DFT-LDA gives CdMg3O4 in Pm-3m, No. 221 (4.5 GPa) a mean atomic volume of 10.1 Å³/atom. PET-MAD-S 1.6 (machine-learned potential) gives GeSn2N4 in P21/m a bulk modulus K of 138 GPa. Experimentally, unstrained PAsO4 (Pnma) has a volume of 12.71 Å³/atom (diffraction). r2SCAN+D3(BJ) gives PAsO4 in Pnma, No. 62 (-3% equibiaxial strain in (100)) a mean atomic volume of 12.0 Å³/atom. r2SCAN meta-GGA gives Tl2LiSbI6 in Fm-3m (on the lattice of Cs2LiSbI6) an average nearest-neighbor distance ⟨dNN⟩ of 3.243 angstrom and a mean distance between the thallium site and the 12 closest atoms of 4.246 angstrom. r2SCAN meta-GGA gives BaCaZr2O6 in P4/mmm (at 10 GPa) a computed Eg (direct) of 4.135 eV. GGA-PBE gives cubic perovskite sodium magnesium trifluoride an effective mass of electrons of 0.55 mₑ. SCAN gives InScO3 in R32 (remark: doubtful) a hole effective mass (harmonic mean over directions) of 1.447 mₑ. GGA-PBEsol predicts that corundum-type gallium sesquioxide has a lowest Γ-point phonon frequency excluding acoustic modes (imaginary reported as negative) of 150.9 cm⁻¹.